First-principles data

Within hybrid DFT (HSE06), Ba3MgFe2O9 (P-3m1) is found to have a maximum absolute local magnetic moment on Fe (atomic-sphere integration) of 2.89 μ_B.
Within hybrid DFT (HSE06), hexagonal IrPt₃O₈ (P6₃mc) is found to have a maximum absolute local magnetic moment on Ir (atomic-sphere integration) of 0.46 μ_B.
rhombohedral MnBO₃ (R3̄) was studied in hybrid DFT (HSE06), where its maximum absolute local magnetic moment on Mn (atomic-sphere integration) equals 4.24 μ_B.
Within hybrid DFT (HSE06), monoclinic MoCu₂O₅ (C2/m) is found to have a maximum absolute local magnetic moment on Cu (atomic-sphere integration) of 0.74 μ_B and a maximum absolute local magnetic moment on O (atomic-sphere integration) of 0.17 μ_B.
triclinic TiAgF₆ (P1̄) was studied in hybrid DFT (HSE06), where its maximum absolute local magnetic moment on Ag (atomic-sphere integration) equals 0.67 μ_B.
Within hybrid DFT (HSE06), NaBiNiO4 (Imma) is found to have a maximum absolute local magnetic moment on Ni (atomic-sphere integration) of 1.73 μ_B.
C7H6CuMo2N4O7 (P-1) was studied in hybrid DFT (HSE06), where its maximum absolute local magnetic moment on Cu (atomic-sphere integration) equals 0.73 μ_B.
Within hybrid DFT (HSE06), orthorhombic AgKF₃ (Pnma) is found to have a maximum absolute local magnetic moment on Ag (atomic-sphere integration) of 0.58 μ_B and a maximum absolute local magnetic moment on F (atomic-sphere integration) of 0.10 μ_B. As measured, it has an ordered moment of 0.47 μB (for Ag, give or take 0.15, at 2 K, by neutron diffraction, on a powder).
Within hybrid DFT (HSE06), monoclinic OsPb₂NaO₆ (P2₁/c) is found to have a maximum absolute local magnetic moment on Os (atomic-sphere integration) of 0.53 μ_B.
Within hybrid DFT (HSE06), CsAgCrCl6 (C2) is found to have a maximum absolute local magnetic moment on Cr (atomic-sphere integration) of 2.73 μ_B, a maximum absolute local magnetic moment on Ag (atomic-sphere integration) of 0.42 μ_B and a maximum absolute local magnetic moment on Cl (atomic-sphere integration) of 0.12 μ_B.
BaLa3Cr3TiO12 (P2/c) was studied in hybrid DFT (HSE06), where its maximum absolute local magnetic moment on Cr (atomic-sphere integration) equals 2.39 μ_B.
NaNi2AtO6 (R3) was studied in hybrid DFT (HSE06), where its maximum absolute local magnetic moment on Ni (atomic-sphere integration) equals 1.70 μ_B.
trigonal Ga₂Sr₃SbO₉ (P3̄m1) was studied in hybrid DFT (HSE06), where its maximum absolute local magnetic moment on O (atomic-sphere integration) equals 0.30 μ_B.
Within hybrid DFT (HSE06), tetragonal NiFr₂O₂ (I4/mmm) is found to have a maximum absolute local magnetic moment on Ni (atomic-sphere integration) of 1.41 μ_B and a maximum absolute local magnetic moment on O (atomic-sphere integration) of 0.27 μ_B.
Within hybrid DFT (HSE06), NaAgCrBr6 (P312) is found to have a maximum absolute local magnetic moment on Cr (atomic-sphere integration) of 2.92 μ_B, a maximum absolute local magnetic moment on Ag (atomic-sphere integration) of 0.26 μ_B and a maximum absolute local magnetic moment on Br (atomic-sphere integration) of 0.12 μ_B.
Y6AgSi2S14 (P1) was studied in hybrid DFT (HSE06), where its maximum absolute local magnetic moment on Ag (atomic-sphere integration) equals 0.23 μ_B and its maximum absolute local magnetic moment on S (atomic-sphere integration) equals 0.14 μ_B.
Within hybrid DFT (HSE06), monoclinic TiCeO₃Cl (C2/m) is found to have a maximum absolute local magnetic moment on Ce (atomic-sphere integration) of 0.92 μ_B.
MoO(SO4) (P-1) was studied in hybrid DFT (HSE06), where its maximum absolute local magnetic moment on Mo (atomic-sphere integration) equals 1.53 μ_B.
Within hybrid DFT (HSE06), triclinic MnBa₂TlCl₈ (P1̄) is found to have a maximum absolute local magnetic moment on Mn (atomic-sphere integration) of 3.74 μ_B.
rhombohedral NiTi₃Sn₂P₆O₂₄ (R3) was studied in hybrid DFT (HSE06), where its maximum absolute local magnetic moment on Ni (atomic-sphere integration) equals 1.73 μ_B.
monoclinic V₂UNa₂O₆ (C2/m) was studied in hybrid DFT (HSE06), where its maximum absolute local magnetic moment on V (atomic-sphere integration) equals 1.84 μ_B and its maximum absolute local magnetic moment on U (atomic-sphere integration) equals 1.02 μ_B.
rhombohedral ZrCoF₆ was studied in hybrid DFT (HSE06), where its maximum absolute local magnetic moment on Co (atomic-sphere integration) equals 2.67 μ_B.
monoclinic InFe₂O₄ (C2/m) was studied in hybrid DFT (HSE06), where its maximum absolute local magnetic moment on Fe (atomic-sphere integration) equals 3.90 μ_B and its maximum absolute local magnetic moment on O (atomic-sphere integration) equals 0.21 μ_B.
Within hybrid DFT (HSE06), Sr2YPtO6 (Fm-3m) is found to have a maximum absolute local magnetic moment on Pt (atomic-sphere integration) of 0.36 μ_B.